| Compound | Symmetry | System | Functional | Remark | Result | measured |
|---|---|---|---|---|---|---|
| Mn₂SiO₄ | Pnma | - | revPBE | - | energy of formation -1.9 eV/atom | formation enthalpy = -1728.1 kJ/mol (olivine, 298.15 K) |
| 2H-SnS2 | P-3m1 | - | BLYP | it relaxed far from the starting structure | volume 45 Å³/atom | - |
| rock salt KBr | - | crystal structure from r2SCAN with D4 dispersion | r2SCAN | of the electrons alone, at long wavelengths | refractive index 1.57; birefringence 0.000 | refractive index = 1.54 (at 1550 nm) |
| CaGeO₃ perovskite | Pnma | - | SCAN | - | lattice constant a 5.289 Å; lattice constant b 7.452 Å; lattice constant c 5.260 Å | a = 5.27 Å (single crystal, 295 K, single-crystal XRD, on the paper's own axes) |
| alpha-ThC₂ | - | - | r2SCAN-L | - | volume 16 Å³/atom | volume = 14.69 Å³/atom (diffraction) |
| Sr₂SnS₃F₂ | Pnma | - | MS2 | - | lattice constant a 5.938 Å; lattice constant b 19.008 Å; lattice constant c 5.935 Å | a = 5.936, b = 18.842, c = 5.949 Å (diffraction, on the paper's own axes) |
| MnBr₂ | P-3m1 | - | r2SCAN | - | lattice constant a 3.863 Å; lattice constant c 6.527 Å | a = 3.868 Å (CdI2 type) |
| URu2Si2 | I4/mmm | - | r2SCAN+rVV10 | without LO-TO splitting | top optical phonon 428 cm-1 | highest zone-centre phonon = 434 cm⁻¹ (body-centred tetragonal, single crystal, 300 K, Raman scattering) |
| alpha-BeH₂ | - | - | r2SCAN | - | isotropic shear modulus 26.4 GPa; isotropic Young's modulus 59.7 GPa; isotropic Poisson's ratio 0.132; elastic constant C11 50.2 GPa; elastic constant C12 2.0 GPa; elastic constant C13 3.0 GPa | - |
| C15 YFe₂ | Fd-3m | - | rVV10 | - | volume 16 Å³/atom | - |
| chalcopyrite CdSiP₂ | - | r2SCAN-optimized structure | G₀W₀@r2SCAN | - | theoretical least direct gap 2.12 eV | smallest direct gap = 2.75 eV (chalcopyrite, 300 K, A, B, C transitions unresolved, electroreflectance) |
| Fe₂Ge₃ | P-4c2 | - | HSE06 | - | spin moment of Fe 2.74 μB | - |
| β-pyrochlore CsOs₂O₆ | - | - | BLYP | - | energy of formation -1.4 eV/atom | - |
| EuF₃ | Pnma | - | B3LYP | - | spin moment of Eu 5.89 μB | - |
| ThRh3 | Pm-3m | - | LAK | - | energy of formation -0.8 eV/atom | formation enthalpy = -321.7 kJ/mol (cubic, 298 K) |
| cubic perovskite BaSnO₃ | - | - | r2SCAN+D3 | - | static permittivity 18 | static permittivity = 18 (298 K, at 2.5 MHz) |
| alpha-CaB₄O₇ | - | - | RPBE | - | lattice constant a 8.084 Å; lattice constant b 10.015 Å; lattice constant c 14.749 Å; cell angle β 120.17 degrees | - |
| FeGe(OH)₆ | P1 | - | vdW-DF2 | - | spin moment of Fe 3.41 μB | - |
| orthorhombic SrPbO3 | Pnma | - | BEEF-vdW | - | energy of formation -1.8 eV/atom | formation enthalpy = -949.4 kJ/mol (powder, 298.15 K, isoperibol solution calorimetry in 6M HCl) |
| InCl₃ | C2/m | - | LDA | - | volume 25 Å³/atom | - |
| Ba2In2Se5 | Pbca | - | PBE | - | lattice constant a 12.491 Å; lattice constant b 13.864 Å | a = 12.225, b = 13.657, c = 13.182 Å (diffraction, on the paper's own axes) |
| AlOCl | Pmmn | - | r2SCAN+D4 | - | theoretical least direct gap 6.96 eV | - |
| Li₂MoO₃(TeO₃) | P2₁/c | - | BEEF-vdW | - | lattice constant a 5.435 Å; lattice constant b 13.471 Å; lattice constant c 8.556 Å; cell angle β 124.40 degrees | - |
| YNiAl | P-62m | - | HSE06 | - | volume 18 Å³/atom | - |